Calculated properties

AlScY2O6 (P21/c) was studied in DFT (r2SCAN), where its E_f equals -3.73 eV/atom.

BiRb (P212121) was studied in HSE06+D3, where its E_f equals -0.41 eV/atom.

Within DFT (r2SCAN), Li2MnGeO4 (Pc) is found to have an E_f of -2.09 eV/atom.

Th2Pd2Sn (Cmmm) was studied in DFT (PBEsol), where its E_f equals -0.82 eV/atom.

Within r2SCAN+U, MnCoO2 (I-42d) is found to have an E_f of -1.59 eV/atom.

Within r2SCAN+rVV10, CsSb4O6I (P6/mmm) is found to have an E_f of -1.47 eV/atom.

Within DFT (PBE), FeSi (Pm-3m) is found to have an E_f of -0.48 eV/atom. When FeSi (P213) is measured, the formation enthalpy is -78.9 kJ/mol, or -0.409 eV/atom (298 K).

Within r2SCAN+rVV10, ordered Cs0.5K0.25Li0.25Cl (I-42d) is found to have an E_f of -2.19 eV/atom.

ThU2Se3S3 (P-62m) was studied in DFT (r2SCAN), where its E_f equals -1.86 eV/atom.

RuBa2P (P4/nmm) was studied in DFT (r2SCAN), where its E_f equals -0.72 eV/atom.

Within DFT (r2SCAN), AuCo4Lu (F-43m) is found to have an E_f of -0.15 eV/atom.

Within HSEsol, ordered K0.5Na0.5AlS2 (I-4) is found to have an E_f of -1.37 eV/atom.

Within DFT (r2SCAN), Al2SrO4 (Pc) is found to have an E_f of -3.22 eV/atom. As measured, Al2SrO4 (P21) has a formation enthalpy of -2338.9 kJ/mol (298 K).

Within r2SCAN+U+rVV10, GaFeCl3 (P-1) is found to have an E_f of -0.98 eV/atom.

Within DFT (r2SCAN), BaBiO3 (Imma) is found to have an E_f of -1.98 eV/atom.

CsNaHfTe3 (C2/c) was studied in r2SCAN+rVV10, where its E_f equals -1.13 eV/atom.

Mo4LaN5 (P4/mmm) (NM calculation) was studied in DFT (r2SCAN), where its E_f equals -0.81 eV/atom.

Zr2O (P312) was studied in DFT (r2SCAN), where its E_f equals -1.96 eV/atom.

HgCs2SiTe4 (I-42m) was studied in r2SCAN+rVV10, where its E_f equals -0.68 eV/atom.

Within DFT (r2SCAN), Ni2BeAl (Fm-3m) is found to have an E_f of -0.51 eV/atom.

Cu2TiP2 (P-3m1) was studied in DFT (r2SCAN), where its E_f equals -0.60 eV/atom.

Within DFT (r2SCAN), NiFeTi2 (Fm-3m) is found to have an E_f of -0.27 eV/atom. As measured, NiFeTi2 (alloy, Pm-3m) has a formation enthalpy of -136.8 kJ/mol, or -0.3545 eV/atom (300 K, solution calorimetry in liquid Al).

Within DFT (r2SCAN), CsCuSe (Cmcm) is found to have an E_f of -0.79 eV/atom.

Within DFT (r2SCAN), ReTa3S6 (P6322) is found to have an E_f of -0.89 eV/atom.